Compound  Symmetry  System  Method  Remark  Result  observed
Cs2KLaI6  #225  -  DFT-PBEsol  -  formation enthalpy -1.68 eV/atom  -
Ca4GeS5  #79  -  PET-OMAD-S (machine-learned potential)  -  elastic tensor component C44 26.64 GPa; polycrystalline Poisson's ratio ν (Hill average) 0.233; aggregate compressional wave velocity V_P 5.984 km/s; transverse sound velocity v_t of the polycrystalline aggregate 3.530 km/s; Debye temperature from elastic constants 415.7 K  -
YScGa  P4/nmm  on the lattice of YScSn  vdW-DF-cx  -  mean density of states in a window of roughly ±0.2 eV centred on E_F 1.499 states/eV per atom  -
NbMoAs2  P3m1  -  PET-OMat-S (machine-learned potential)  -  bulk modulus B 163 GPa  -
half-Heusler TiPtGe  -  -1.5% (110) biaxial strain  GW (G0W0 from PBE)  -  calculated band gap 1.19 eV  -
NiAs-type IrSn  #194  at a pressure of 1.5 GPa  GAM  -  mean density of states in a window of roughly ±0.2 eV centred on E_F 0.396 states/eV per atom; Fermi velocity averaged over the Fermi surface 7.692 10⁵ m/s  -
ordered CdS0.6Se0.2Te0.2  #160  -  DFT (r2SCAN)  -  lowest Γ-point phonon frequency excluding acoustic modes (imaginary reported as negative) 22.19 cm-1  -
CaMgBiCl  R-3m  -  HSE06+D3  -  calculated lowest direct bandgap 2.045 eV  -
stishovite (SiO2)  #136  -2% [100] uniaxial strain  DFT-PBEsol  without LO-TO splitting  ω_max(Γ) 938 cm-1  unstrained SiO2 (rutile (stishovite), P42/mnm): highest zone-centre phonon 967 cm⁻¹ (Raman scattering)
In2Au4PBi  #139  -  hybrid DFT (HSE06)  doubtful: it relaxed to a cell whose proportions differ from the given one's by over 8%  mean density of states in a window of roughly ±0.2 eV centred on E_F 0.301 states/eV per atom  -
SrAgBi  #186  -  rev-vdW-DF2  -  lowest Γ-point phonon frequency excluding acoustic modes (imaginary reported as negative) 52.53 cm-1  -
Fe2CoGe  P4/mmm  -  PET-OMat-S (machine-learned potential)  -  atomic volume 11.8 Å3/atom  -
ordered MgS0.8Te0.2  #119  +1% (001) biaxial strain  hybrid DFT (HSE06)  -  calculated band gap 2.64 eV  -
ordered ScMg0.25Zn0.75Sn  #44  -  DFT-PBEsol  without LO-TO splitting  ω_max(Γ) 319 cm-1  -
Rb2LaBiTe4  #10  -  WC  -  formation enthalpy -1.01 eV/atom  -
spinel Mg2SiO4  -  -3% [111] uniaxial strain  hybrid DFT (HSE06)  -  calculated lowest direct bandgap 7.055 eV  unstrained Mg2SiO4 (forsterite, Pnma): band gap 8.7 eV (300 K, normal-incidence specular reflectance)